Q: What does HSE06 give for vacancy-ordered layered perovskite cesium bismuth bromide ((0001) biaxial strain, ε = +3%)?
A: The length of lattice vector a is 8.394 Å, the lattice parameter c is 9.814 Å, the density is 4.258 g/cm3, the average nearest-neighbour interatomic distance is 3.070 Å, the distance from bromine to the closest atom in its first coordination shell is 2.729 Å and the longest Br bond length in the first coordination shell is 3.022 Å.
In the lab, unstrained Cs3Bi2Br9 (P-3m1) shows a density of 4.65 g/cm³. In the lab, unstrained Cs3Bi2Br9 (layered vacancy-ordered perovskite, P-3m1) shows a = 7.967, c = 9.842 Å (300 K, powder XRD).

Task: estimate the PBEsol result for ferroelectric lithium tantalate in R3c.
Answer: softest optical mode frequency at q = 0 (negative if unstable) 138.5 1/cm, κ$_l$,avg (300 K) 5.901 W/mK, lattice contribution to the thermal conductivity normal to the c axis at room temperature 5.198 W/mK, c-axis lattice thermal conductivity at room temperature 7.307 W/mK and average lattice thermal conductivity of the isotopically pure crystal at room temperature 5.911 W/mK
In the lab, it shows a thermal conductivity of 4.2 W/(m K) (single crystal), a thermal conductivity of 4.04 W/(m K) (congruent, 48.5% Li/(Li+Ta), bulk) and a thermal conductivity of 4.4 W/(m K) (trigonal).

Q: What does r2SCAN give for wolframite-type magnesium molybdate in P2/c?
A: The electron effective mass is 1.81 m₀.

Q: What does PBEsol give for Cd$_5$Al$_3$ in P4/mmm (remark: without LO-TO splitting)?
A: The top zone-centre optical mode is 199 1/cm.

Task: estimate the DD-PBE0 result for BaLaAuS$_2$Se in Cmcm.
Answer: calculated E$_g$^dir 2.603 eV

Q: What does SevenNet-0 (machine-learned potential) give for BaCu$_2$Se$_2$ in P$\bar{3}$m1 (remark: without LO-TO splitting)?
A: The top zone-centre optical mode is 181 1/cm.

Q: What does PET-OMAD-S (machine-learned potential) give for Pt$_4$AsP$_6$N in P1?
A: The bulk elastic modulus is 172 GPa.

Task: estimate the BEEF-vdW result for LiYPdGe in F$\bar{4}$3m.
Answer: calculated E$_g$^dir 0.792 eV

Q: What does r2SCAN give for SrCaLa4In2N2 in I4/mmm (+2.4% uniaxial strain along [110])?
A: The average DOS within approximately ±0.2 eV of the Fermi level is 0.384 states/eV per atom, the energy relative to the unstrained structure is 4.660 meV per atom and the uniaxial stress (+ tensile, − compressive) is 2.293 GPa.

Task: estimate the PET-OMat-S (machine-learned potential) result for HfZr$_5$N$_6$ in P4/mmm.
Answer: formation enthalpy -1.82 eV atom⁻¹

Q: What does r2SCAN give for Hf$_2$Ta$_2$CN$_3$ in P3m1?
A: The density is 14.29 g/cm3, the average nearest-neighbour interatomic distance is 2.211 Å, the length of lattice vector a is 3.076 Å, the lattice parameter c is 10.97 Å and the mean bond length between the Ta site and its 6 nearest neighbours is 2.225 Å.

Task: estimate the r2SCAN result for MgCdB$_4$C$_4$ in P2/m.
Answer: density 3.780 g/cm3, average nearest-neighbour interatomic distance 1.745 Å, length of lattice vector a 4.647 Å, cell length b 2.771 Å, lattice parameter c 7.778 Å and ∠(a, c) of the conventional cell 90.33 deg